Simulation summary

[vdW-DF-C09] CaCrF6 [Fm-3m]: electronic density of states near the Fermi level (within about 0.2 eV) = 0.935 states/eV per atom, spin polarisation in the vicinity of the Fermi level = 100 %, maximum site-projected spin moment = 1.795 μ_B
[rMS-RPBEl] HfAg [P4/nmm]: cell volume per atom = 19.2 A^3/atom
[PET-OMAD-S (machine-learned potential)] ordered Ga0.75Al0.25As0.625Sb0.375 [R3m]: softest optical mode frequency at q = 0 (negative if unstable) = 26.92 cm^-1
[PET-MAD-S 1.6 (machine-learned potential)] ordered In0.75Al0.25P0.5Sb0.5 [Amm2]: ΔEf = -0.29 eV atom⁻¹
[r²SCAN+D3(BJ)] GeH3Br [Cmc21] (remark: without LO-TO splitting): top zone-centre optical mode = 2220 cm^-1
[PET-OMat-S (machine-learned potential)] ReGe [P213]: cell volume per atom = 15.1 A^3/atom
[GGA-PBEsol] L12 FePd3, at 7.5 GPa: electronic density of states near the Fermi level (within about 0.2 eV) = 0.899 states/eV per atom, spin polarisation in the vicinity of the Fermi level = -52.02 %, maximum site-projected spin moment = 3.284 μ_B; vs measured: FePd3 (Pm-3m) at ambient pressure: ordered moment = 3 μB (for Fe, neutron diffraction)
[PET-OMat-S (machine-learned potential)] IrCu7 [P4/mmm], +5.4% [100]/[001] shear strain: elastic strain energy = 10.03 meV atom⁻¹, tangential stress = 4.889 GPa
[EAM (force field)] ZrCoNi6 [P4/mmm] (remark: without LO-TO splitting): top zone-centre optical mode = 329 cm^-1
[rev-vdW-DF2] Nb3TeI7 [P3m1], uniaxially strained by -0.8% along [11-20] (remark: doubtful): hole effective mass mh* harmonically averaged over directions = 2.209 m_0
[HSE12] TiCu2Al5 [I4/mmm]: cell volume per atom = 14.3 A^3/atom
[HSE06 hybrid DFT] La2NiGaO6 [C2/m], (110)-layered antiferromagnetic order: maximum site-projected spin moment = 0.926 μ_B
[r2SCAN meta-GGA] PbVO3 [P21/m], treated as non-magnetic: cell volume per atom = 14.5 A^3/atom; vs measured: PbVO3 (P4mm): volume = 13.49 Å³/atom (293 K, diffraction)
[SevenNet-0 (machine-learned potential)] TiMoTaO6 [P-31c]: cell volume per atom = 11.7 A^3/atom
[r2SCAN meta-GGA] B7Bi3As2Sb2 [R3m]: ΔEf = 0.49 eV atom⁻¹
[SevenNet-l3i5 (machine-learned potential)] LiAgHgSiSe4 [Pc]: cell volume per atom = 26.0 A^3/atom